First-principles data

1. Th2MoC2 (I4/mmm): PBEsol rise of pressure for each kelvin at fixed volume and 300 K by PBEsol 1.71 MPa/K, absolute value of the change of pressure for each kelvin at fixed volume and 300 K by PBEsol 1.71 MPa/K
2. CsCdNbTe4 (I-4): r²SCAN formation energy -0.68 eV/atom
3. orthorhombic ordered Cd$_{0.5}$Zn$_{0.5}$GeO$_3$ (No. 61): r2SCAN, averaged at 300 K mean hole mass 3.99 mₑ
4. orthorhombic CdI$_2$ (No. 62): r2SCAN+rVV10 density 5.64 g/cm³, cohesive energy 2.09 eV/atom [measured: CdI2 (hexagonal): density = 5.64 g/cm³ (298 K); CdI2 (phase not stated): cohesive energy = 1.82 eV per atom (heats of formation)]
5. tetragonal LiZr$_2$RhIn$_2$ (No. 123): r²SCAN volume 19.2 Å³/atom
6. rhombohedral As$_2$Te$_2$S (No. 166): vdW-DF-cx density 5.84 g/cm³
7. monoclinic Y$_4$C$_7$ (No. 14): r²SCAN plasmonic quality −ε1/ε2 at 633 nm 0.00, reflectance at 633 nm 37 %, transmittance of daylight through a film 10 nm thick 37 %, contrast of the reflectance between polarisations at 633 nm 15 points, redness a* less yellowness b* -4
8. rhombohedral Li$_3$PCl$_6$ (No. 146): r2SCAN+rVV10 volume 26.6 Å³/atom
9. trigonal Bi$_2$Te (No. 164), wavelength: 250, thickness: 10: PBEsol share of sunlight that a flat surface absorbs 24 %, transmittance of daylight through a film 10 nm thick 12 %, width of the hyperbolic range of photon energy 0.00 eV, contrast of the reflectance between polarisations at 250 nm 14 points
10. orthorhombic Na$_2$AuSb (No. 63): r2SCAN+rVV10 hole mass in the heaviest direction 1.16 mₑ, holes' distance to the next band at their edge 0.49 eV, electrons' least distance to the next band, among the states near their edge 0.19 eV, holes' least distance to the next band, among the states near their edge 0.13 eV, distance from the electrons' edge to the other spin's 0.00 eV, distance from the holes' edge to the other spin's 0.00 eV
11. RbCuS (Cmcm): DD-r2SCANH with spin-orbit coupling excess of the least direct gap over the band gap by DD-r2SCANH 0.17 eV
12. tetragonal ThBiSb (No. 139): r2SCAN+rVV10 density 10.11 g/cm³, energy above competing phases 28 meV/atom, cohesive energy 4.71 eV/atom, states at Fermi level 0.30 per eV per atom
13. monoclinic K$_3$(NO$_2$)$_2$I (No. 12), pH: 7: a Pourbaix diagram (r2SCAN, with tabulated energies of ions and oxides) driving force to decompose in water at pH 7 and 1.23 V 0.53 eV per atom, share of its atoms other than O and H that dissolve or leave as gas at pH 7 and 1.23 V 100 %, volume of the solids with oxygen that it turns into at pH 7 and 1.23 V, over its own 0.0
14. YPaIr2Ge4 (Immm): r²SCAN volume 19.1 Å³/atom
15. tetragonal BaTiO3 (P4mm): r²SCAN density 5.97 g/cm³, energy above competing phases -39 meV/atom, cohesive energy 6.46 eV/atom [measured: density = 6.01 g/cm³ (tetragonal, single crystal)]
16. cubic AgBiS$_2$ (No. 227): r2SCAN+D4 magnetic moment 0.00 μB/atom
17. monoclinic NaLaGeS$_4$ (No. 4): r²SCAN density 3.32 g/cm³, energy above competing phases 9 meV/atom, cohesive energy 4.38 eV/atom
18. trigonal CdS (No. 156): optB86b-vdW volume 24.9 Å³/atom [measured: CdS (F-43m): volume = 24.81 Å³/atom (diffraction)]
19. orthorhombic SrLa$_2$Ti$_3$O$_{10}$ (No. 63): r²SCAN volume 12.9 Å³/atom
20. AuSb3 (R-3m): PBEsol density 9.23 g/cm³, states at Fermi level 0.48 per eV per atom
21. LiTaMoO6 (R3): r²SCAN volume 11.6 Å³/atom
22. tetragonal SrCd$_7$P (No. 107): r2SCAN, for the best-conducting or the mean polarisation energy of the lowest plasmon for the best-conducting or the mean polarisation 9.15 eV
23. monoclinic RuBi$_4$Br$_2$ (No. 12): HSE06 computed least direct gap 1.01 eV
24. tetragonal SrSbI (No. 129): r2SCAN+rVV10 magnetic moment 0.00 μB/atom
25. CaMg4Pd (Cmcm): r²SCAN width of the hyperbolic range of photon energy 0.00 eV, chroma C* 1, lightness L* 91, redness a* 0.00, yellowness b* 1, least plasma energy over polarisations 4.73 eV
26. cubic Li$_2$MgSi (No. 225): r²SCAN formation energy -0.19 eV/atom
27. Cu2ZnSnS4 (I-4): r²SCAN formation energy -0.58 eV/atom [measured: formation enthalpy = -467.6 kJ/mol]
28. orthorhombic Na$_3$PO$_4$ (No. 31): r2SCAN+rVV10 formation energy -2.38 eV/atom [measured: Na3PO4 (P-421c): formation enthalpy = -1925 kJ/mol (298 K)]
29. trigonal BaSr$_2$ (No. 164): anisotropic Eliashberg theory in PBEsol superconducting temperature by anisotropic Eliashberg theory 0.0 K
30. Te3I4Br4 (C2/m): optB86b-vdW density 4.77 g/cm³, energy above competing phases 45 meV/atom
31. K3LuSi2O7 (P63/mmc): r²SCAN magnetic moment 0.00 μB/atom
32. Na2MgGeS4 (Pc), start: r²SCAN: GW (G0W0 from r2SCAN) computed band gap 4.59 eV